crystal; space group; case; method; remark; result; measured
Rb2CaBr4; C2/m; S dopant on a Br site (S_{Br}) (next to 2 Ca), substituted fraction x = 1/20; DFT-r2SCAN; doubtful: two programs disagree under PBEsol; largest spin moment on one atom 0.747 μB; -
Sr2CoNbO6; Fm-3m; La substituting for Sr, 1 in 8; sX-LDA; -; largest spin moment on one atom 3.282 μB; -
SrCaMnSe3; Cmcm; -; PBEsol+SOC; not the ground state; "largest spin moment on one atom 4.118 μB; largest orbital moment on one atom, in size 0.021 μB"; -
(11-20) LaCoPoO6 surface; P312; t_film = 10.4 Å; optPBE-vdW; -; largest spin moment on one atom 1.137 μB; -
CsMnBiCl6; P312; neutral Cl vacancy defect (v_{Cl}), 27-atom host supercell; rVV10+U; -; largest spin moment on one atom 4.600 μB; -
Li2MnF5; C2/c; -; AM05; -; largest spin moment on one atom 3.552 μB; -
T′-La4Ni3O8; -; W dopant on a Ni site (W_{Ni}) (site 1 of 2), substituted fraction x = 1/6; DFT-PBEsol; doubtful: differences from other cells or methods may come from unequal k-meshes, smearings or other settings; largest spin moment on one atom 0.894 μB; -
YZnFeO6; P312; -; WC; -; largest spin moment on one atom 2.149 μB; -
(0001) Ba2NiF6 surface; P-3m1; t_film = 9.0 Å; DFT-PBEsol; -; largest spin moment on one atom 1.644 μB; -
AcFePb2O6; R3; -; PBEsol+SOC; -; "largest spin moment on one atom 3.936 μB; largest orbital moment on one atom, in size 0.018 μB"; -
Ba3SrFe2O9; P-3m1; -; PBEsol+SOC; not the ground state; "largest spin moment on one atom 2.254 μB; largest orbital moment on one atom, in size 0.003 μB"; -
Cs2VF4; I4/mmm; -; r²SCAN+rVV10; not the ground state; largest spin moment on one atom 2.408 μB; -
Mg2Cr2O7; C2/m; -; r²SCAN+rVV10; -; largest spin moment on one atom 0.904 μB; -
(11-20) PrAlH6 surface; R-3m; t_film = 12.6 Å; DFT-r2SCAN; -; largest spin moment on one atom 1.844 μB; -
TiV2MoO6; R3; -; DFT-PBEsol; -; largest spin moment on one atom 1.496 μB; -
ilmenite-type NiTiO3; -; -; rVV10+U; not the ground state; largest spin moment on one atom 1.806 μB; ordered moment = 2.25 μB (ilmenite, for Ni)
K2VCl3F; Immm; -; PBEsol+SOC; not the ground state; "largest spin moment on one atom 2.607 μB; largest orbital moment on one atom, in size 0.052 μB"; -
Sc6IrCo5; C2/m; -; DFT-r2SCAN; doubtful; largest spin moment on one atom 1.127 μB; -
NaCl-type NdP; -; -; DFT-HSE06; doubtful; largest spin moment on one atom 2.850 μB; ordered moment = 1.83 μB (for Nd, powder neutron diffraction)
FeCuSbAsO6; R3; -; DFT-r2SCAN; -; largest spin moment on one atom 1.996 μB; -
InAl5As6; R3; neutral As vacancy defect (v_{As}) (site 4 of 4), 24-atom host supercell; MS1; -; largest spin moment on one atom 0.065 μB; -
(110) VO2 surface; Cmcm; t_film = 14.0 Å; HSEsol; -; largest spin moment on one atom 1.599 μB; -
FeF2; -; thin film exposing the (001) face, ~10 Å thick, outermost F replaced by Br; DFT-r2SCAN; -; largest spin moment on one atom 3.567 μB; -
LaMn2BSi2; P4/mmm; Sn dopant on a Si site (Sn_{Si}), substituted fraction x = 1/8; DFT-r2SCAN; -; largest spin moment on one atom 1.140 μB; -